Measurements on AgGaS2 (I-42d) find a band gap of 2.64 eV (optical absorption edge). According to hybrid DFT (HSE06), tetragonal silver gallium sulfide has a calculated direct band gap of 2.233 eV. According to hybrid DFT (HSE06), Ga2MgTeSe3 (P1) has a calculated electronic band gap of 2.59 eV.